compound & space group & theory & highest atomic fraction in aqueous or gaseous species (excluding O and H atoms) at pH 7 over the potential range −0.7 to 0.7 V [%] & volume of O-bearing solid corrosion products normalised to the parent volume where the parent is least stable in the −0.7 to 0.7 V window at pH 7 & largest thermodynamic driving force for aqueous decomposition at pH 7 over the −0.7 to 0.7 V potential window [eV atom⁻¹] \\
\hline
tolovkite (IrSbS) & P213 & a Pourbaix diagram (r2SCAN+rVV10, with tabulated energies of ions and oxides) & 67 & 0.0 & 1.18 \\
orthorhombic RhSbSe & Pmn2$_{1}$, No. 31 & a Pourbaix diagram (r2SCAN+D4, with tabulated energies of ions and oxides) & 33 & 1.1 & 0.38 \\
YCuOSe & R-3m & a Pourbaix diagram (r2SCAN+rVV10, with tabulated energies of ions and oxides) & 67 & 0.3 & 0.39 \\
tetragonal LaAgOSe & P4/nmm, No. 129 & a Pourbaix diagram (r2SCAN, with tabulated energies of ions and oxides) & 67 & 0.0 & 0.35 \\
orthorhombic CsPrHgSe$_{3}$ & Cmcm, No. 63 & a Pourbaix diagram (r2SCAN, with tabulated energies of ions and oxides) & 83 & 0.0 & 0.77 \\
LiBiSe2 & I41/amd & a Pourbaix diagram (r2SCAN, with tabulated energies of ions and oxides) & 75 & 0.0 & 0.77 \\
orthorhombic CuInSe$_{2}$ & Pna2$_{1}$, No. 33 & a Pourbaix diagram (r2SCAN, with tabulated energies of ions and oxides) & 50 & 0.9 & 0.48 \\
orthorhombic AgPbAuTeSe & Cmc2$_{1}$, No. 36 & a Pourbaix diagram (r2SCAN+rVV10, with tabulated energies of ions and oxides) & 40 & 0.0 & 0.54 \\
La4O4Se3 & C2/m & a Pourbaix diagram (r2SCAN+rVV10, with tabulated energies of ions and oxides) & 100 & 0.0 & 0.53 \\
rhombohedral Sb$_{2}$TeSe$_{2}$ & R3m, No. 160 & a Pourbaix diagram (r2SCAN+D4, with tabulated energies of ions and oxides) & 100 & 0.0 & 1.05 \\
rhombohedral LaBiOSe$_{2}$ & R$\bar{3}$m, No. 166 & a Pourbaix diagram (r2SCAN+rVV10, with tabulated energies of ions and oxides) & 75 & 0.0 & 0.55 \\
BaHgS2 & Pmc21 & a Pourbaix diagram (r2SCAN+rVV10, with tabulated energies of ions and oxides) & 75 & 0.0 & 1.94 \\
orthorhombic BaAu$_{2}$SnS$_{4}$ & C222$_{1}$, No. 20 & a Pourbaix diagram (r2SCAN+rVV10, with tabulated energies of ions and oxides) & 75 & 0.2 & 2.06 \\
tetragonal KCuZnTe$_{2}$ & I$\bar{4}$m2, No. 119 & a Pourbaix diagram (r2SCAN, with tabulated energies of ions and oxides) & 80 & 0.2 & 0.91 \\